Simulation summary

Ag2AlGaO4 in No. 166 / PBEsol / formation energy: -1.65 eV/atom
Ir3Co in I4/mmm, +1% uniaxial strain along [001] / LDA / density of states within about 0.2 eV of the Fermi level: 1.228 states/eV per atom / mean Fermi velocity: 4.258 10⁵ m/s / largest spin moment on one atom: 0.000 μB
Pd5Au in No. 123 / EAM (force field) / elastic constant C44: 64.37 GPa / Poisson's ratio (Hill average): 0.391 / longitudinal speed of sound in a polycrystal: 4.287 km/s / transverse speed of sound in a polycrystal: 1.813 km/s / elastic Debye temperature: 246.9 K
Ag4TeSe2 in No. 1, -1% [100] uniaxial strain / r²SCAN / calculated band gap: 0.00 eV
MnPd11 in No. 71, (001) biaxial strain, ε = +1.6% / r²SCAN (remark: not the ground state) / density of states within about 0.4 eV of the Fermi level: 1.119 states/eV per atom / spin polarisation near the Fermi level: -20.60 % / largest spin moment on one atom: 4.231 μB
hexagonal-diamond Ge in P63/mmc, +4.5% biaxial strain in the (11-20) plane / LDA / volume: 23.9 Å³/atom; vs lab value: unstrained Ge (Fd-3m): volume 22.63 Å³/atom (298 K, diffraction)
VWMn4 in No. 164 / PBEsol / elastic constant C33: 470.2 GPa / elastic constant C44: 93.89 GPa / Poisson's ratio (Hill average): 0.342 / longitudinal speed of sound in a polycrystal: 6.396 km/s / transverse speed of sound in a polycrystal: 3.135 km/s / elastic Debye temperature: 461.7 K
D03-ordered Fe3Al, (111) biaxial strain, ε = -2% / PBEsol / orbital moment of the most magnetic element: 0.048 μB / energy relative to the unstrained cell: 13.21 meV/atom / mean in-plane stress, positive in tension: -9.295 GPa
CaBiSe2Br in C2/m / GLLB-SC / hole mass (harmonic mean over directions): 1.976 m_e
Ti5Fe4Au in No. 123 / MACE-MPA-0 (machine-learned potential) / volume: 13.8 Å³/atom
MnPt2Al in No. 65, (010) biaxial strain, ε = +2% / PBEsol (remark: not the ground state) / density of states within about 0.2 eV of the Fermi level: 0.479 states/eV per atom / mean Fermi velocity: 4.492 10⁵ m/s / spin polarisation near the Fermi level: -10.54 % / largest spin moment on one atom: 3.689 μB / orbital moment of the most magnetic element: 0.041 μB / energy relative to the unstrained cell: 7.490 meV/atom
Zr2CoGe2 in No. 12 / r²SCAN / density of states within about 0.2 eV of the Fermi level: 0.595 states/eV per atom
C4H12F4O2Se2Sn2 in P-1 / PBEsol+D3(BJ) / calculated smallest direct gap: 3.815 eV
TiSn3S7Te in No. 156, +2.4% strain along [11-20], no Poisson relaxation / rev-vdW-DF2 / energy relative to the unstrained cell: 3.644 meV/atom / uniaxial stress, positive in tension: 2.202 GPa
C10H11NTe in No. 2 / rVV10 / hole mass (harmonic mean over directions): 2.860 m_e
Li2Ga2Se3Te in C2, on the lattice of Li2Ga2S3Te / LDA / calculated band gap: 2.14 eV
Ba2GaAgO4 in P4/mmm / PBEsol / formation energy: -2.05 eV/atom
Ba2SrBr6 in P-62m / PBEsol (remark: without LO-TO splitting) / highest zone-center phonon frequency: 144 cm-1
TiNb2Ru4Al in R-3m / r²SCAN / density of states within about 0.2 eV of the Fermi level: 0.359 states/eV per atom / shear modulus (Hill average): 120.1 GPa / Young's modulus (Hill average): 309.6 GPa / elastic constant C11: 402.4 GPa / elastic constant C12: 160.8 GPa / elastic constant C13: 171.5 GPa
LiZn2ScO4 in No. 39 / r²SCAN / calculated band gap: 3.15 eV
Ba2Au2AsSb in No. 187 / PBEsol (remark: doubtful) / density: 8.428 g/cm³
TaCr2BC in No. 26, with the lattice vectors of TaMo2BC / HSE06 / calculated band gap: 0.00 eV
NaLi3Nb4O12 in No. 229 / HSE06 / volume: 12.0 Å³/atom
TiMo2S2Se4 in No. 156, -3% strain along [1-100], no Poisson relaxation / rev-vdW-DF2 / density of states within about 0.2 eV of the Fermi level: 0.257 states/eV per atom / energy relative to the unstrained cell: 10.24 meV/atom / uniaxial stress, positive in tension: -5.314 GPa